DFT results

Within PET-OMat-S+D3(BJ) (machine-learned potential), Ga$_2$AlP$_2$As (Cm) is found to have a formation energy per atom of -0.42 eV/atom. Mo (molybdenum) (Im$\bar{3}$m) (7.5 GPa) was studied in DFT-LDA, where its density of states within about 0.2 eV of the Fermi energy equals 0.623 states/eV per atom, its avg. Fermi velocity v$_F$ equals 8.267 10⁵ m/s, its isotropically averaged Drude plasma energy equals 9.358 eV and its orientation-averaged ρλ product equals 5.444 10⁻¹⁶ Ω m². When Mo (Im-3m) is measured, the product of resistivity and mean free path is 6.2 10⁻¹⁶ Ω m² (film, 295 K, by Fuchs' model, Fuchs-Sondheimer fit of resistivity against thickness). When Mo (Im-3m) at ambient pressure is measured, the plasma energy is 7.2 eV (295 K, Drude fit).